compound  symmetry  expt.  functional  remark  computed E_g [eV]
hexagonal diterbium trioxide  -  Tb2O3 (Ia-3): band gap = 3.8 eV (optical edge)  DFT-HSE06  4f levels left out  5.74
cubic AlCo3Fe4  Im-3m  -  DFT-r2SCAN  -  0.00
trigonal manganous bromide (MnBr2)  P-3m1  MnBr2 (P-3m1): band gap = 5.1 eV (film, 2 layers, 1.7 K, scanning tunnelling spectroscopy)  r2SCAN+rVV10  -  2.82
rhombohedral OsNi3Zn2O8  R-3m  -  DFT-r2SCAN  -  0.00
orthorhombic barium silicide  Pnma  band gap = 1.24 eV (diffuse reflectance)  DFT-HSE06  -  1.28
monoclinic GeTa2MoO10  Cm  -  DFT-r2SCAN  -  3.23
orthorhombic Ag3NaO2  Ibam  -  DFT-HSE06  -  1.79
cubic GaAuHf  F-43m  -  r2SCANh  -  1.05